DFT results

(001)-oriented NaCl-type SrO surface, 7.8 Å thick film / PBEsol / calculated E<sub>g</sub> (direct) 2.450 eV [expt.: bulk SrO (NaCl structure, Fm-3m): smallest direct gap = 5.79 eV (2 K, at X)]
BiSbSeTe2 (R3m) / LAK / calculated E<sub>g</sub> (direct) 0.482 eV
(10-10)-oriented WZ InP surface, 14.6 Å thick film / SCAN / calculated E<sub>g</sub> (direct) 1.130 eV [expt.: InP (P63mc): band gap = 1.42 eV (nanostructure, 300 K, photoluminescence)]
(11-20)-oriented AlGa<sub>2</sub>N<sub>3</sub> surface (P3m1, no. 156), 6.4 Å thick film / HSE06 / calculated E<sub>g</sub> (direct) 3.059 eV [expt.: AlGa2N3 (alloy, P63mc): band gap = 4.09 eV (film, photoluminescence peak)]
Ge<sub>4</sub>H, nanosheet, outermost H replaced by Br / HSE06 / calculated E<sub>g</sub> (direct) 0.674 eV
2H-SnS<sub>2</sub>, nanosheet, thickness of 2 layers / LDA (VWN) / calculated E<sub>g</sub> (direct) 1.550 eV [expt.: bulk SnS2 (CdI2 type, P-3m1): smallest direct gap = 2.88 eV (single crystal, forbidden direct transitions, optical absorption)]
(11-20)-oriented InZnScO<sub>4</sub> surface (R3m, no. 160), 6.9 Å thick film / PBEsol / calculated E<sub>g</sub> (direct) 1.769 eV
(110)-oriented SiCO<sub>4</sub> surface (C222<sub>1</sub>, no. 20), 4.5 Å thick film / PBE / calculated E<sub>g</sub> (direct) 6.481 eV